Computed values

We ran PBEsol on C2 Mo1 V1 in R3m, #160 and found that its bulk modulus is 345 GPa.
We ran PET-OMAD-S (machine-learned potential) on cadmium diarsenide in Pna2<sub>1</sub>, #33 (remark: without LO-TO splitting) and found that its highest zone-center phonon is 255 cm⁻¹.
We ran r2SCAN on CsRb2KS2 in P-4m2 (+1.2% uniaxial strain along [100]) and found that its static dielectric constant is 6.
We ran PBEsol on Cu3 Hf2 Pd1 in P4mm, #99 and found that its resistivity times mean free path, ρλ (along c) is 78.25 10⁻¹⁶ Ω m².
We ran DSH on ordered Sc<sub>0.5</sub>Ga<sub>0.5</sub>N in Pmc2<sub>1</sub>, #26 (same cell size and shape as ScAlN<sub>2</sub>) and found that its theoretical smallest direct gap is 2.942 eV.
When lanthanum oxide in Pnma, #62 is calculated with r²SCAN+D3(BJ)-ATM, the volume is 16 Å³ per atom. Measurements on La2O3 (Ia-3) find a volume of 18.62 Å³/atom (diffraction).
We ran PBEsol on Zr2NbRuN4 in Pmm2 and found that its volume is 11 Å³ per atom.
We ran QSGW on LiNbO3-type ZnGeO3 in R3c and found that its theoretical band gap is 5.2 eV.
When Hg2 Pb1 Se5 Zn2 in I-4m2, #119 is calculated with r2SCAN (remark: without LO-TO splitting), the highest zone-center phonon is 206 cm⁻¹.
We ran PBEsol on magnesium selenide in P4<sub>2</sub>/mnm, #136 and found that its lowest optical phonon at the zone centre (negative if imaginary) is 23.91 cm⁻¹.
We ran r2SCAN on beta-ditantalum hydride and found that its electron-phonon coupling constant λ is 0.386 and its electrons' mean free path at 300 K is 8.999 nm.
We ran PBEsol on O2 Ti3 V1 Zr2 in Imm2, #44 and found that its density is 6.061 g/cm³, its mean distance to the nearest neighbour is 2.113 Å, its lattice constant a is 4.581 Å, its lattice constant b is 5.920 Å, its lattice constant c is 8.264 Å and its mean distance from Ti to its 2 nearest neighbours is 2.063 Å.
When ordered GaTa<sub>0.5</sub>Nb<sub>0.5</sub>O<sub>4</sub> in Cmmm, #65 is calculated with r2SCAN, the lowest optical phonon at the zone centre (negative if imaginary) is -30.46 cm⁻¹, the mean electronic relative permittivity is 4.918 and the long-wavelength refractive index (mean over directions) is 2.218.
When Zr2InN in P63/mmc is calculated with HSE12 (remark: without LO-TO splitting), the highest zone-center phonon is 533 cm⁻¹.
When Rh5 Ti1 in Cmmm, #65 (+2% [001] uniaxial strain) is calculated with PBEsol, the theoretical band gap is 0.0 eV.
We ran HSE06 on Ag1 Co2 Cu1 O4 in P-6m2, #187 and found that its electron effective mass is 0.75 electron masses.
We ran PET-OMAD-S (machine-learned potential) on Cs2PbCl3I in I4mm and found that its volume is 41 Å³ per atom.
We ran DD-RSH-CAM on Ag1 Al2 C2 Cl8 Cu1 O2 in P1, #1 (+1.5% [010] uniaxial strain) and found that its theoretical band gap is 8.4 eV.
When Te1 Y1 Zr1 in P4/nmm, #129 is calculated with r2SCAN, the theoretical band gap is 0.0 eV.
When yttrium fluorosulfide in Pnma, #62 (biaxial ε<sub>∥</sub> = -3%, (001) plane) is calculated with r2SCAN, the longest distance from S to its first shell of neighbours is 3.056 Å and the strain normal to the (001) plane is 1.270 %.
When Mo1 Pt2 in Immm, #71 (-1.5% [100] uniaxial strain) is calculated with MEAM (force field), the lowest optical phonon at the zone centre (negative if imaginary) is 84.29 cm⁻¹.
When Al1 La1 Pt2 in R-3m, #166 is calculated with PET-OMat-S (machine-learned potential), the bulk modulus is 100 GPa.
We ran HSE06+D3 on Ca1 O8 Tc2 in P-3m1, #164 (remark: doubtful: it relaxed to a cell whose proportions differ from the given one's by over 8%) and found that its theoretical smallest direct gap is 5.052 eV.
When Ga3AlP3Sb in R3m is calculated with PBEsol, the elastic constant C44 is 36.38 GPa, the Poisson's ratio (Hill average) is 0.260, the Vickers hardness (empirical estimate) is 6.174 GPa, the longitudinal speed of sound in a polycrystal is 5.471 km/s, the transverse speed of sound in a polycrystal is 3.114 km/s and the elastic Debye temperature is 366.7 K.
When Ga2 S2 Te1 in I4<sub>1</sub>md, #109 is calculated with PBEsol, the formation energy is -0.6 eV per atom.
We ran revTPSS on Au1 La1 Pd2 in R3m, #160 and found that its density of states within about 0.2 eV of the Fermi level is 0.526 states/eV per atom and its mean Fermi velocity is 4.477 10⁵ m/s.
We ran r²SCAN+D3(BJ) on S1 Se5 Ti3 in P3m1, #156 and found that its lowest optical phonon at the zone centre (negative if imaginary) is 25.52 cm⁻¹.
We ran r2SCAN on TiSi4C5 in I-4 (+3.6% biaxial strain in the (001) plane) and found that its strain normal to the (001) plane is -3.325 %.
When Al1 Li1 Mg2 O4 in I-42m, #121 is calculated with MACE-MPA-0 (machine-learned potential), the bulk modulus is 102 GPa.
We ran r²SCAN+rVV10 on Cl2 Mg1 O2 Sn2 in C2/m, #12 and found that its lowest optical phonon at the zone centre (negative if imaginary) is 86.10 cm⁻¹.
We ran HSE06 on chalcopyrite cadmium tin phosphide in I-42d, #122 and found that its theoretical band gap is 1.2 eV. Experimentally, CdSnP2 (I-42d) has a band gap of 1.17 eV (chalcopyrite, 298 K, direct).
We ran WC on beta-gallium oxide (ε = +2% along [010], all other strain components zero) and found that its energy relative to the unstrained cell is 4.138 meV/atom and its uniaxial stress, positive in tension is 5.964 GPa.